Experiment gives Cu0.75Ni0.25 (alloy, Fm-3m) at ambient pressure a band gap of 0 eV (metallic, no gap). According to DFT (PBEsol), NiCu3 (Cmmm) (at 4.5 GPa) has a calculated band gap E<sub>g</sub> of 0.00 eV. At the MACE-MPA-0 (machine-learned potential) level, Ga<sub>5</sub>PAs<sub>2</sub>Sb<sub>2</sub> (Cm, no. 8) shows a Hill shear modulus of 30.23 GPa and a modulus of elasticity (Hill average) of 76.99 GPa. According to rev-vdW-DF2, SnBiScTe<sub>4</sub> (R3m, no. 160) has a heat of formation of -0.59 eV atom⁻¹. According to DFT (PBE), C15 LuAl<sub>2</sub> has a mean density of states in a window of roughly ±0.2 eV centred on E<sub>F</sub> of 0.590 states/eV per atom, a Hill shear modulus of 60.95 GPa, a modulus of elasticity (Hill average) of 147.4 GPa, a C<sub>11</sub> of 179.7 GPa, a C<sub>12</sub> of 36.88 GPa and a C<sub>44</sub> of 54.82 GPa. According to LDA (VWN), HfZrS<sub>4</sub> (P-3m1, no. 164) has an electron effective mass m* of 0.54 m_0. At the DFT (PBE) level, spinel cadmium indium oxide shows an electron effective mass m* of 0.16 m_0. According to DFT (PBEsol), TaMo<sub>5</sub> (P2/m, no. 10) has a crystallographic density D<sub>x</sub> of 11.65 g cm⁻³, an average nearest-neighbor distance ⟨d<sub>NN</sub>⟩ of 2.703 angstrom, a unit-cell edge length a of 2.737 angstrom, a unit cell dimension b of 4.449 angstrom, a lattice parameter c of 7.733 angstrom and a lattice angle β of the conventional cell of 90.00 deg. In the lab, Ba2BiNbO6 (double perovskite, R-3) shows a band gap of 2.8 eV (film, 300 K, UV-vis-NIR absorption). According to revTPSS, Ba<sub>2</sub>BiNbO<sub>6</sub> (Amm2, no. 38) (pressure: 5 GPa) has a calculated band gap E<sub>g</sub> of 0.00 eV. At the SCAN level, TaVC (P-3m1, no. 164) shows a mean density of states in a window of roughly ±0.2 eV centred on E<sub>F</sub> of 0.342 states/eV per atom. According to TASK, CaCdAsI (Pmm2, no. 25) (remark: doubtful) has a hole conductivity effective mass (directional harmonic mean) of 1.960 m_0. According to r2SCAN meta-GGA, K<sub>2</sub>TaNbO<sub>6</sub> (P4mm, no. 99) (biaxially strained by +1% in the (001) plane) (remark: doubtful) has an electron effective mass m* of 0.44 m_0. At the GW (G₀W₀@PBE) level, CuAlTi<sub>2</sub>O<sub>6</sub> (R3, no. 146) shows a calculated band gap E<sub>g</sub> of 1.89 eV. According to DFT-LDA, Mo<sub>4</sub>S<sub>3</sub>Te<sub>5</sub> (Cm, no. 8) (remark: doubtful: the gap is so narrow that the bands may be inverted) has a hole conductivity effective mass (directional harmonic mean) of 1.157 m_0. At the DFT (PBEsol) level, MgZnS2 (Cm) (+2.4% biaxial strain in the (001) plane, other dimensions held) shows a strain energy of 9.966 meV atom⁻¹ and an avg. in-plane stress (+ = tension) of 3.434 GPa. At the DFT (PBEsol) level, WMo3Ru12 (Pmm2) (-3% uniaxial strain along [001]) (remark: doubtful) shows a strain energy of 18.08 meV atom⁻¹. According to GFN1-xTB (tight binding), W<sub>3</sub>TiS<sub>2</sub>Se<sub>6</sub> (Pm, no. 6) has a mean density of states in a window of roughly ±0.4 eV centred on E<sub>F</sub> of 0.375 states/eV per atom.